1. monoclinic MoReN2O2 (space group Pc, no. 7), at a pressure of 6 GPa: DFT-PBE density of states within about 0.4 eV of the Fermi energy 0.305 states/eV per atom
2. cubic Si8Ge7C (space group F-43m, no. 216), +2% biaxial strain in (001), no Poisson relaxation: GFN1-xTB (tight binding) density of states within about 0.4 eV of the Fermi energy 0.171 states/eV per atom, elastic strain energy 8.985 meV per atom, average in-plane normal stress (+ tensile, − compressive) 3.235 GPa
3. NbZrMo2Si8 (space group Amm2): DFT-PBEsol density of states within about 0.4 eV of the Fermi energy 0.414 states/eV per atom
4. TaNbC (space group P3m1), +1.5% uniaxial strain along [0001]: PW91 density of states within about 0.4 eV of the Fermi energy 0.373 states/eV per atom
5. cubic iron dioxide (FeO2) (space group Fd-3m, no. 227): vdW-DF2 density of states within about 0.4 eV of the Fermi energy 0.699 states/eV per atom, spin polarization P close to the Fermi level -99.56 %, largest local spin magnetic moment μ_spin 1.817 μ_B
6. monoclinic Ni5Te8 (space group C2/m, no. 12): r2SCAN+rVV10 density of states within about 0.4 eV of the Fermi energy 0.582 states/eV per atom
7. Ba2LaCu3O7 (space group Pmmm), -2% uniaxial strain along [001]: DFT-PBE (remark: doubtful) density of states within about 0.4 eV of the Fermi energy 0.388 states/eV per atom
8. Cu2CoSnSe4 (space group Fmm2), -1.5% uniaxial strain along [001]: DFT-PBEsol density of states within about 0.4 eV of the Fermi energy 0.494 states/eV per atom, largest local spin magnetic moment μ_spin 1.777 μ_B, elastic strain energy 0.586 meV per atom, σ_uniaxial (tensile > 0) -0.556 GPa
9. monoclinic Ge7C (space group C2/m, no. 12): DFT-r2SCAN density of states within about 0.4 eV of the Fermi energy 0.079 states/eV per atom
10. rhombohedral SnIn3Au2 (space group R-3m, no. 166), 50% unlike-species pairs, R-3m ordering: DFT-r2SCAN density of states within about 0.4 eV of the Fermi energy 0.311 states/eV per atom, configurational energy (R3m ordering taken as zero) -0.593 meV per atom
11. hexagonal Rh5B4 (space group P6_3/mmc, no. 194): r2SCAN+rVV10 density of states within about 0.4 eV of the Fermi energy 0.308 states/eV per atom
12. trigonal Nb3ZrC2N2 (space group P-3m1, no. 164), 25% unlike-species pairs, P-3m1 ordering: DFT-r2SCAN density of states within about 0.4 eV of the Fermi energy 0.341 states/eV per atom, configurational energy (P3m1 ordering taken as zero) -0.627 meV per atom
13. trigonal WIn8SSe6 (space group P3m1, no. 156), at a pressure of 1.5 GPa: DFT (LDA) density of states within about 0.4 eV of the Fermi energy 0.271 states/eV per atom
14. monoclinic Fe2WB3 (space group C2/m, no. 12): DFT-r2SCAN density of states within about 0.4 eV of the Fermi energy 0.454 states/eV per atom, spin polarization P close to the Fermi level -23.90 %, largest local spin magnetic moment μ_spin 2.186 μ_B
15. trigonal TiHf5N6 (space group P-3m1, no. 164): DFT-PBEsol density of states within about 0.4 eV of the Fermi energy 0.322 states/eV per atom
16. Ge2Sc4Se3Te5 (space group R3m): rev-vdW-DF2 density of states within about 0.4 eV of the Fermi energy 0.790 states/eV per atom
17. ZrTi2MoSi8 (space group C222): PW91 density of states within about 0.4 eV of the Fermi energy 0.347 states/eV per atom
18. trigonal MoW2SnS8 (space group P3m1, no. 156), -1% axial strain in the [11-20] direction: optB88-vdW density of states within about 0.4 eV of the Fermi energy 0.073 states/eV per atom
19. trigonal Pt5SSe5Te4 (space group P3m1, no. 156): r2SCAN+rVV10 (remark: doubtful: the average over energy may be far from the value at the Fermi level itself, and can even change the other way) density of states within about 0.4 eV of the Fermi energy 0.295 states/eV per atom
20. monoclinic FeNi (space group C2/c, no. 15): DFT-PBEsol density of states within about 0.4 eV of the Fermi energy 1.062 states/eV per atom, spin polarization P close to the Fermi level -39.73 %, largest local spin magnetic moment μ_spin 2.528 μ_B, configurational energy (Pmmn ordering taken as zero) 2.675 meV per atom [lab value: FeNi (alloy, Fm-3m): ordered moment 2.6 μB (for Fe, neutron diffuse scattering)]
21. trigonal Nb3TiC2N2 (space group P3m1, no. 156): DFT (LDA) density of states within about 0.4 eV of the Fermi energy 0.528 states/eV per atom
22. orthorhombic PtIr5W6 (space group Pmm2, no. 25): PW91 density of states within about 0.4 eV of the Fermi energy 0.598 states/eV per atom
23. orthorhombic copper monoselenide (CuSe) (space group Cmcm, no. 63): SCAN density of states within about 0.4 eV of the Fermi energy 0.347 states/eV per atom
24. Ba4ScSbTa2O12 (space group P4/mmm): vdW-DF-cx density of states within about 0.4 eV of the Fermi energy 0.122 states/eV per atom
25. monoclinic Ni3CoTi4Si4 (space group Pm, no. 6), under biaxial strain of -1% in the (001) plane: DFT (LDA) density of states within about 0.4 eV of the Fermi energy 0.575 states/eV per atom, elastic strain energy 2.526 meV per atom, average in-plane normal stress (+ tensile, − compressive) -3.535 GPa
26. trigonal Al5GaN5P (space group P3m1, no. 156): DFT-r2SCAN density of states within about 0.4 eV of the Fermi energy 0.064 states/eV per atom
27. tetragonal iron (Fe) (space group I4/mmm, no. 139): vdW-DF-C09 density of states within about 0.4 eV of the Fermi energy 1.293 states/eV per atom, largest local spin magnetic moment μ_spin 1.445 μ_B [lab value: Fe (γ (fcc), Fm-3m): ordered moment 0.7 μB (for Fe, approximate, metastable γ-Fe at low temperature)]
28. BaLi2SnSe4 (space group P-421m): DFT-PBE density of states within about 0.4 eV of the Fermi energy 0.418 states/eV per atom, configurational energy (I-42m ordering taken as zero) 244.8 meV per atom
29. monoclinic Si5C7 (space group Cm, no. 8), under biaxial strain of -0.5% in the (010) plane: DFT (LDA) density of states within about 0.4 eV of the Fermi energy 0.093 states/eV per atom
30. orthorhombic MoWN2 (space group Imm2, no. 44), +2.4% axial strain in the [010] direction: DFT-PBE density of states within about 0.4 eV of the Fermi energy 0.567 states/eV per atom, elastic strain energy 9.798 meV per atom, σ_uniaxial (tensile > 0) 12.72 GPa
31. ZrSn3Te8 (space group R-3m): DFT-PBEsol density of states within about 0.4 eV of the Fermi energy 0.616 states/eV per atom, modulus of rigidity (Hill average) 6.47 GPa, Young's modulus (Voigt–Reuss–Hill average) 18.09 GPa, elastic tensor component C11 40.09 GPa, elastic tensor component C12 25.95 GPa, elastic tensor component C13 24.84 GPa
32. CaCdPt5Zn5 (space group P3m1), on the lattice of CaCdNi5Zn5: DFT-r2SCAN density of states within about 0.4 eV of the Fermi energy 0.356 states/eV per atom